Q: What does r²SCAN+rVV10 give for MgZnGe2O6 [R3, #146]?
A: The volume is 10 A^3/atom.

Q: What does SCAN give for AgZnH2 [P4/mmm, #123]?
A: The volume is 11 A^3/atom.

Q: What does PET-OMat-S (machine-learned potential) give for Cs2AgGaCl6 [P4/mmm]?
A: The volume is 29 A^3/atom.

Q: What does PBEsol give for BaSrTi2O6 [P4mm, #99] (uniaxial [110] strain of +0.8%)?
A: The volume is 12 A^3/atom.

Task: estimate the PBEsol result for Pb2SnTiO6 [P4mm] (started as P4mm).
Answer: volume 13 A^3/atom

Task: estimate the PBEsol result for MgCdZnO3 [Cm, #8] (at a pressure of 4 GPa).
Answer: volume 13 A^3/atom

Task: estimate the PBE result for TaNb3N4 [Pmm2, #25].
Answer: volume 11 A^3/atom

Q: What does r²SCAN give for SnIn2Se4 [I-4m2, #119]?
A: The volume is 26 A^3/atom.

Task: estimate the WC result for Na4MgCu [I422, #97].
Answer: volume 28 A^3/atom

Q: What does PET-OMAD-S (machine-learned potential) give for WC-type NbN [P-6m2, #187] (at a pressure of 12 GPa)?
A: The volume is 10 A^3/atom.
Experiment gives NbN (P-6m2) at ambient pressure a volume of 10.44 Å³/atom (diffraction).

Task: estimate the PBE result for TlIn [R-3m, #166].
Answer: volume 29 A^3/atom

Task: estimate the PBE result for TaWB2 [R-3m, #166].
Answer: volume 12 A^3/atom

Q: What does PBEsol give for LiLaIn6 [P4/mmm, #123] (uniaxial [110] strain of +1%) (remark: doubtful: the k-mesh, or the interpolation on it, may be too coarse)?
A: The volume is 24 A^3/atom.

Task: estimate the PET-OMat-S (machine-learned potential) result for KHgH2S2 [P-4m2, #115] (at a pressure of 8 GPa).
Answer: volume 17 A^3/atom

Task: estimate the PBE result for Cu5AgSn2 [Pmm2, #25].
Answer: volume 15 A^3/atom

Q: What does PBE give for Hf2Ti3N5 [R-3m, #166]?
A: The volume is 10 A^3/atom.

Q: What does PBE+D3(BJ) give for TaSe2 [P63/mmc, #194]?
A: The volume is 21 A^3/atom.
In the lab, it shows a volume of 21.58 Å³/atom (diffraction).

Q: What does Stillinger-Weber (force field) give for CdHgSTe [Pmm2, #25] (-0.5% equibiaxial strain in (001))?
A: The volume is 29 A^3/atom.

Task: estimate the LDA result for Pb3TiZr2O9 [Cmmm, #65] (at a pressure of 6 GPa).
Answer: volume 13 A^3/atom

Q: What does SevenNet-0 (machine-learned potential) give for Co3Ni4Fe [P2/m]?
A: The volume is 11 A^3/atom.

Q: What does vdW-DF-C09 give for SrGa2P2 [P63/mmc]?
A: The volume is 22 A^3/atom.

Q: What does LDA give for Ag2NiSn [Fm-3m, #225]?
A: The volume is 16 A^3/atom.

Q: What does PBEsol give for CdS [P63mc, #186] (at a pressure of 12 GPa)?
A: The volume is 22 A^3/atom.
Experimentally, CdS (F-43m) at ambient pressure has a volume of 24.81 Å³/atom (diffraction).

Q: What does PET-OMAD-S (machine-learned potential) give for ζ′-Au5Sn?
A: The volume is 18 A^3/atom.
Experimentally, it has a volume of 17.88 Å³/atom (diffraction).

Task: estimate the PBE result for Ca3Pt3CdPb [R-3m, #166].
Answer: volume 24 A^3/atom

Task: estimate the PBE result for α-Ga.
Answer: volume 20 A^3/atom
When it is measured, the volume is 19.59 Å³/atom (diffraction).

Q: What does LDA give for fluorite-type CrH2 (remark: not the ground state)?
A: The volume is 5 A^3/atom.

Task: estimate the MACE-MPA-0 (machine-learned potential) result for Mn3PtO [P-4m2, #115] (uniaxial [110] strain of +0.8%).
Answer: volume 15 A^3/atom

Q: What does PET-OMat-S (machine-learned potential) give for TaCu [P4/nmm]?
A: The volume is 15 A^3/atom.

Q: What does LDA give for GaAlN2 [R-3m, #166] (-2% equibiaxial strain in (0001))?
A: The volume is 8 A^3/atom.

Task: estimate the EAM (force field) result for AgCuAl2 [P-6m2, #187] (remark: doubtful: it relaxed to a cell whose proportions differ from the given one's by over 8%).
Answer: volume 16 A^3/atom

Q: What does TPSS give for rock salt TiN?
A: The volume is 10 A^3/atom.
Experimentally, it has a volume of 9.49 Å³/atom (diffraction).